Computed values

1. Nd3MnBi5 [P63/mcm]: DFT-PBE lattice constant a 9.641 Å, lattice constant c 6.562 Å [experiment: a = 9.544, c = 6.409 Å (193 K, diffraction)]
2. HfVO4 [Pc, no. 7], spin-restricted: RPBE (remark: doubtful) density of states within about 0.4 eV of the Fermi level 0.571 states/eV per atom
3. Fe3Co2Ni7 [Pmmm, no. 47], -1% equibiaxial strain in (001): DFT-PBE lattice constant a 3.476 Å, lattice constant b 3.558 Å, lattice constant c 10.65 Å, density 8.779 g/cm³, mean distance to the nearest neighbour 2.477 Å, shortest distance from Fe to its first shell of neighbours 2.464 Å
4. Co3Ni5B4 [Amm2, no. 38], at a pressure of 2 GPa: DFT-PBE volume 8.7 Å³ per atom
5. TaNb4VN6 [P-6], +1% uniaxial strain along [1-100]: DFT-PBEsol volume 10.9 Å³ per atom
6. CsCl-type MgY: PET-MAD-S 1.6 (machine-learned potential) (remark: without LO-TO splitting) highest zone-center phonon frequency 228 cm⁻¹
7. cubic Ba2BiTaO6 [Fm-3m, no. 225], uniaxial [111] strain of +2%: AM05 calculated band gap 2.44 eV [experiment: Ba2BiTaO6 (R-3): band gap 3.2 eV (film, 40 nm, optical absorption)]
8. TiSiC2 [P3m1, no. 156]: DFT-PBEsol shear modulus (Hill average) 80.56 GPa, Young's modulus (Hill average) 212.0 GPa, elastic constant C11 345.2 GPa, elastic constant C12 112.7 GPa, elastic constant C13 111.6 GPa
9. TiSn2S3Se3, sheet: DFT (LDA) (remark: doubtful) ionization potential 6.34 eV
10. FeNiBP [Pm, no. 6], at a pressure of 2 GPa: DFT-PBEsol density of states within about 0.2 eV of the Fermi level 0.578 states/eV per atom
11. WPbSi2O8 [Pmmm], at 7.5 GPa: DFT-PBE volume 10.5 Å³ per atom
12. Na2CdF2Cl2 [P4/mmm]: r²SCAN+D3(BJ) calculated band gap 3.79 eV
13. Ca2NiF6 [Cmce, no. 64]: PBE+U volume 13.2 Å³ per atom
14. Sn3Bi2 [Pn-3m]: DFT-PBEsol volume 37.4 Å³ per atom
15. Li2Fe3TeO8 [P63mc]: DFT-PBE volume 10.8 Å³ per atom
16. HfTiS4 [P-3m1]: PBE+D3(BJ) (remark: doubtful: the gap is so narrow that the bands may be crossed or inverted) calculated band gap 0.12 eV
17. cubic perovskite lead titanate, at a pressure of 10 GPa: hybrid DFT (HSE06) calculated smallest direct gap 2.623 eV
18. RbGaTe2 [P63/mmc, no. 194]: DFT-PBEsol density 5.397 g/cm³, mean distance to the nearest neighbour 3.038 Å, lattice constant a 4.141 Å, lattice constant c 17.00 Å, mean distance from the Ga site to its 6 nearest neighbours 2.849 Å
19. Mo6C5 [C2/m, no. 12]: LAK volume 11.7 Å³ per atom
20. ordered In0.4Ga0.6Sb [Imm2, no. 44], uniaxial [100] strain of -2.4%: DFT-PBEsol volume 30.5 Å³ per atom
21. La2RuAlO6 [Fm-3m, no. 225]: SevenNet-0 (machine-learned potential) (remark: without LO-TO splitting) highest zone-center phonon frequency 774 cm⁻¹
22. YGaAl2N4 [C2/m]: DFT-PBEsol formation energy -1.07 eV per atom
23. ZrPtSe2Te2, ultrathin sheet: DFT (r2SCAN) calculated smallest direct gap 0.771 eV
24. Pd3Au5 [I4/mmm]: vdW-DF-C09 density of states within about 0.2 eV of the Fermi level 0.425 states/eV per atom
25. TiWAl [Fmm2, no. 42], uniaxial [010] strain of -1.6%: DFT-PBEsol density of states within about 0.2 eV of the Fermi level 0.826 states/eV per atom, energy relative to the unstrained cell 3.385 meV/atom, uniaxial stress, positive in tension -4.038 GPa
26. Zn3Sn5O8 [P4mm], on the lattice of Cd3Sn5O8: PBE+D3(BJ) mean distance to the nearest neighbour 2.186 Å, mean distance from the Zn site to its 4 nearest neighbours 2.050 Å
27. ordered Ga0.5Al0.5N [R3m, no. 160]: DFT-PBE (remark: without LO-TO splitting) highest zone-center phonon frequency 692 cm⁻¹
28. TaCrC2 [R-3m, no. 166], in the TaWC2 lattice: DFT-PBEsol net magnetic moment 0.46 μB per atom
29. wurtzite AlAs [P63mc], +0.75% uniaxial strain along [1-100]: DFT (LDA) lowest optical phonon at the zone centre (negative if imaginary) 67.79 cm⁻¹, mean electronic relative permittivity 9.490, long-wavelength refractive index (mean over directions) 3.080 [experiment: unstrained AlAs (F-43m): refractive index 3.11 (at 633 nm); unstrained AlAs (sphalerite, F-43m): electronic permittivity 8.16 (extrapolated to high frequency)]
30. BiSbTe3 [R3m], at 6 GPa: rev-vdW-DF2 calculated band gap 0.00 eV
31. SnSeTe [P3m1], at 2 GPa: PBE+rVV10L density of states at the Fermi level 0.513 states/eV per atom, mean Fermi velocity 6.711 10⁵ m/s
32. V3Mn3Ga2N2 [P-4m2, no. 115], -1% equibiaxial strain in (110): DFT-PBE density of states within about 0.2 eV of the Fermi level 0.860 states/eV per atom, spin polarisation near the Fermi level -3.04 %, largest spin moment on one atom 1.809 μB, energy relative to the unstrained cell 2.466 meV/atom, mean in-plane stress, positive in tension -3.392 GPa